First-principles data

## CdPtNiMgCa₈ [Imm2]
r²SCAN results
mean atomic volume: 30 A^3/atom

## Tb₅O₄F₇ [Aem2]
r²SCAN results
mean atomic volume: 13 A^3/atom

## strontium metaborate (SrB₂O₄) [C2]
r²SCAN results
mean atomic volume: 12 A^3/atom
measured: SrB2O4 (Pbcn): volume 12.26 Å³/atom (293 K, diffraction)

## CaCu2SnO4 [C2/m]
r²SCAN results
mean atomic volume: 14 A^3/atom